Task: estimate the HSE result for spinel cobalt chromite [Fd3̄m] (remark: of the electrons alone, at long wavelengths).
Answer: refraction index 2.17 and birefringence 0.000

Task: estimate the AM05 result for cubic Laves phase Co₂Hf.
Answer: ΔEf -0.40 eV/atom
In experiments on it, the formation enthalpy is -118.2 kJ/mol (298 K, direct synthesis calorimetry).